Calculated properties

Cu3Al4 (R-3m), Sn substituting for Al (next to 6 Al and 6 Cu), 6.25% Sn | LDA | DOS within ~0.4 eV of EF 0.317 states/eV per atom
Hf5ZnSb3 (P63/mcm), neutral Zn interstitial, 36-atom cell | PBEsol | DOS within ~0.4 eV of EF 0.460 states/eV per atom
Hf3NbS8 (P-3m1), As substituting for S (site 3 of 4), 1 in 24 | vdW-DF3-opt2 | DOS within ~0.4 eV of EF 0.352 states/eV per atom
K2NbCl6 (P-3m1, No. 164), H_i⁰ center, 27-site supercell | r2SCAN | DOS within ~0.4 eV of EF 0.650 states/eV per atom
Zr2Ni2P3 (P-1, No. 2), Pt_Ni center (site 1 of 2), substitution level 1/8 | rVV10 | DOS within ~0.4 eV of EF 0.460 states/eV per atom
A15 Ta3Au | r2SCAN+rVV10 | DOS within ~0.4 eV of EF 1.069 states/eV per atom
CrRh2Sn (I4/mmm, No. 139), Rh_Sn⁰ center, 32-site supercell | r2SCAN (remark: doubtful: the average over energy may be far from the value at the Fermi level itself, and can even change the other way) | DOS within ~0.4 eV of EF 0.649 states/eV per atom
FePbO3 (R-3, No. 148) | rev-vdW-DF2 | DOS within ~0.4 eV of EF 0.555 states/eV per atom | spin polarisation of the electronic states near the Fermi level -94.87 % | maximum site-projected spin moment 1.664 μB; vs lab value: FePbO3 (charge-ordered orthorhombic perovskite superstructure, Cmcm): ordered moment 3.8 μB (for Fe, 2 K, neutron powder diffraction)
PtSi2 (Pnnm) | AM05 (remark: doubtful: the k-mesh, or the interpolation on it, may be too coarse) | DOS within ~0.4 eV of EF 0.329 states/eV per atom
Zr2TiN2 (C2/m, No. 12), Ti_Zr⁰ center (4-fold site), 30-site supercell | optPBE-vdW | DOS within ~0.4 eV of EF 0.469 states/eV per atom
Hf6CN5 (R-3) | mTASK | DOS within ~0.4 eV of EF 0.185 states/eV per atom
Ti2NbSn (Fm-3m, No. 225) | WC | DOS within ~0.4 eV of EF 0.794 states/eV per atom
SrYIr4 (F-43m, No. 216) | r2SCAN+D3(BJ)+SOC | DOS within ~0.4 eV of EF 0.771 states/eV per atom
BaSr2Cu (R3m, No. 160), Na_Sr center (site 1 of 2), substitution level 1/14 | r2SCAN+SOC | DOS within ~0.4 eV of EF 0.973 states/eV per atom
Nb2WSe4S2 (Cm, No. 8) | GFN1-xTB (tight binding) | DOS within ~0.4 eV of EF 0.677 states/eV per atom
Ti5Mo3C2N2 (C2) | HSE06 | DOS within ~0.4 eV of EF 0.436 states/eV per atom
La4PoTe3 (Pm-3m, No. 221), V_La⁰ center (next to 6 Te), 32-site supercell | v2-sregTM | DOS within ~0.4 eV of EF 0.656 states/eV per atom
Ti7Co3 (P6_3mc, No. 186), Ti_Co⁰ center, 40-site supercell | HSE06 | DOS within ~0.4 eV of EF 0.740 states/eV per atom
CoPd3Zn4 (P4/mmm, No. 123) | optB88-vdW | DOS within ~0.4 eV of EF 0.441 states/eV per atom
Ba4PtPd2 (I-42d, No. 122) | BEEF-vdW | DOS within ~0.4 eV of EF 0.551 states/eV per atom
Ag5InSn (P4/mmm, No. 123), V_In⁰ center, 28-site supercell | HSE06 (remark: doubtful) | DOS within ~0.4 eV of EF 0.325 states/eV per atom
Co2AuTe4 (I41/amd), Ni substituting for Co, 1 in 8 | PBEsol | DOS within ~0.4 eV of EF 0.450 states/eV per atom
La2Sc4Ge3O2 (I4/mmm, No. 139), Se_O center, substitution level 1/6 | PBEsol (remark: doubtful: it relaxed to a cell whose proportions differ from the given one's by over 8%) | DOS within ~0.4 eV of EF 0.608 states/eV per atom
Pd3As (P1), Pb substituting for As, 1 in 8 | r2SCAN | DOS within ~0.4 eV of EF 0.422 states/eV per atom
YMn7O12 (Im-3, No. 204), Pb_Mn center (4-fold site), substitution level 1/14 | r2SCAN (remark: not the ground state) | DOS within ~0.4 eV of EF 0.160 states/eV per atom | spin polarisation of the electronic states near the Fermi level 99.65 % | maximum site-projected spin moment 4.067 μB
VIr2Co (P4/mmm, No. 123) | HISS | DOS within ~0.4 eV of EF 0.337 states/eV per atom
HfTiTe4 (Imma, No. 74), Sc_Hf center, substitution level 1/4 | HISS | DOS within ~0.4 eV of EF 0.162 states/eV per atom
Hf3Si2 (P4/mbm, No. 127), Y_Hf center (6-fold site), substitution level 1/18 | LDA | DOS within ~0.4 eV of EF 0.695 states/eV per atom
LaOs2B2 (Fddd, No. 70), C_B center, substitution level 1/12 | r2SCAN | DOS within ~0.4 eV of EF 0.360 states/eV per atom
Ag2Cu2Al (P3m1, No. 156), Au_Cu center (site 4 of 4), with 25% gold | MS-B86bl | DOS within ~0.4 eV of EF 0.288 states/eV per atom
MgY3N (Pm-3m, No. 221), Mg_Y⁰ center, 40-site supercell | vdW-DF3-opt2 | DOS within ~0.4 eV of EF 0.837 states/eV per atom
TaSn3S4Se4 (P2/m, No. 10) | GAM | DOS within ~0.4 eV of EF 0.172 states/eV per atom